DFT results

1. zinc beryllium oxide ZnBe4O5 (P2_1): DFT-HSE06 calculated minimum vertical gap between the valence and conduction bands 6.86 eV, crystal density 3.94 g/cm3, E_compound − E_competing phases 41 meV atom⁻¹
2. terbium ruthenium sulfide Tb2RuS4 (Pbam): DFT-r2SCAN (remark: 4f levels left out) calculated minimum vertical gap between the valence and conduction bands 0.56 eV
3. rubidium palladium sulfide Rb2PdS3 (P2_1/m): optB86b-vdW calculated minimum vertical gap between the valence and conduction bands 0.70 eV
4. Rb4SnO4 (P-1): r²SCANh calculated minimum vertical gap between the valence and conduction bands 3.71 eV, calculated band gap including spin-orbit coupling 3.65 eV, crystal density 4.31 g/cm3, E_compound − E_competing phases -79 meV atom⁻¹
5. sodium protactinium fluoride NaPaF6 (P4_2/m): DFT-HSE06 calculated minimum vertical gap between the valence and conduction bands 6.42 eV
6. Na2O2·2H2O (C2/m): r²SCAN+rVV10 calculated minimum vertical gap between the valence and conduction bands 3.91 eV
7. BaHfSe3 (Pnma): r²SCAN+rVV10 calculated minimum vertical gap between the valence and conduction bands 0.69 eV
8. gallium iodide GaI3 (I-42m): r²SCAN+D4 calculated minimum vertical gap between the valence and conduction bands 2.72 eV
9. Pb2ScNbO6 (Cm): DFT-HSE06 calculated minimum vertical gap between the valence and conduction bands 3.82 eV; vs lab value: Pb2ScNbO6 (alloy, Pm-3m): band gap = 3.2 eV (optical absorption edge)
10. vacancy-ordered double perovskite Cs2TeI6: DFT-PBE calculated minimum vertical gap between the valence and conduction bands 1.71 eV
11. CoPO4 (P3_121): r²SCAN+U calculated minimum vertical gap between the valence and conduction bands 1.57 eV
12. AgCs2PS4 (P-1): DFT-HSE06 calculated minimum vertical gap between the valence and conduction bands 3.55 eV
13. cesium oxide Cs2O (Pnnm): DFT-HSE06 calculated minimum vertical gap between the valence and conduction bands 2.52 eV; vs lab value: Cs2O (R-3m): smallest direct gap = 2.2 eV (powder, 4.2 K, optical absorption)
14. strontium silver phosphide SrAgP (P6_3/mmc): DFT-HSE06 calculated minimum vertical gap between the valence and conduction bands 0.88 eV, crystal density 5.35 g/cm3, E_compound − E_competing phases -65 meV atom⁻¹
15. AcSeF (P4/nmm): r²SCAN+rVV10 calculated minimum vertical gap between the valence and conduction bands 2.12 eV
16. rubidium magnesium chloride RbMgCl3 (P6_3/mmc): DFT-HSE06 calculated minimum vertical gap between the valence and conduction bands 6.45 eV